| Compound | Symmetry | System | Theory | Result | measured |
|---|---|---|---|---|---|
| AlPd4La(112) | #123 | - | r²SCAN | surface energy σ 1.41 J/m^2 | - |
| Zr2TaW2C5 | P3m1 | - | r²SCAN | D_calc 11.49 g/cm³; cohesive energy 7.85 eV atom⁻¹; DOS at EF 0.318 per eV per atom | - |
| AlIn2As3 | #20 | H_i | the study of a defect (r²SCAN+rVV10, against HSE06's band edges) | formation energy of the defect with the Fermi level at mid-gap, under growth conditions that favour it 1.72 eV | - |
| Sc8K7SbSe18(30-1) | #12 | - | r²SCAN+rVV10 | workfunction 4.92 eV | - |
| η-AuSn4 | Ccce | (130) surface | r²SCAN | surface energy σ 0.45 J/m^2 | - |
| Rb4AsBr3(101) | #4 | - | r²SCAN+rVV10 | surface energy σ 0.21 J/m^2 | - |
| Al6Au5O12 | #189 | - | r²SCAN | frequency of the lowest Γ-point optical mode 67 cm⁻¹; maximum zone-center phonon frequency without the nonanalytic correction 770 cm⁻¹ | - |
| ZnAuZr(10-13) | #194 | - | r²SCAN | workfunction 3.99 eV | - |
| WSn4Ti15O40 | #1 | - | r²SCANh | computed band-gap energy (incl. SOC) 1.12 eV; E_compound − E_competing phases 39 meV/atom | - |
| MgBa35O36 | #156 | - | r²SCAN0 | D_calc 6.17 g/cm³ | - |
| SnPt4Pd4 | #139 | - | r²SCAN | heat of formation -0.24 eV atom⁻¹ | - |
| Zr6Cu3P8 | Pm | - | r²SCAN | B0 128 GPa | - |
| YNaCs2Br6 | #166 | - | an estimate of Ce³⁺'s light (r²SCAN+U ΔSCF and a learned potential's force constants, scaled to measurement) | estimated Ce³⁺ 5d→4f emission energy 3.16 eV | - |
| PtNb | #129 | - | r²SCAN | heat of formation -0.46 eV atom⁻¹ | - |
| Bi6O8Te | #148 | - | DD-RSH-CAM with spin-orbit coupling | computed DD-RSH-CAM minimum direct gap minus fundamental gap 0.08 eV | - |
| TiMo3C3 | Pmma | (001) surface | RPBE | RPBE adsorption energy of H -0.02 eV; OH adsorption energy (RPBE) -0.15 eV; RPBE-calculated ΔE_ads(H) − ΔE_ads(OH) 0.13 eV | - |
| AlGeSbO6 | P42nm | - | G₀W₀@r²SCAN | bandgap calculated with G0W0 4.80 eV | - |
| NaAu3TiTe4 | P-43m | - | r²SCAN+rVV10 | magnetic moment 0.00 μ_B/atom | - |
| GaPtTe3Cl(0001) | #164 | - | r²SCAN+D4 | surface energy σ 0.07 J/m^2 | - |
| TiRbO3 | #12 | - | HSE06 | computed smallest direct band-gap energy Eg,dir 4.87 eV; computed band-gap energy (incl. SOC) 4.81 eV | - |
| Mo2Ga3Y3O12 | #230 | - | r²SCAN | D_calc 5.85 g/cm³; E_compound − E_competing phases 70 meV/atom; cohesive energy 6.01 eV atom⁻¹ | - |
| niobium(V) oxide | #82 | - | r²SCAN | heat of formation -2.88 eV atom⁻¹ | Nb2O5 (high-temperature form, P2/m): formation enthalpy -454 kcal/mol, or -2.812 eV/atom (298 K) |
| CuTe | P-3m1 | - | r²SCAN+D4 | B0 31 GPa | - |
| Ba2SiAs4 | #122 | - | r²SCAN+rVV10 | magnetic moment 0.00 μ_B/atom | - |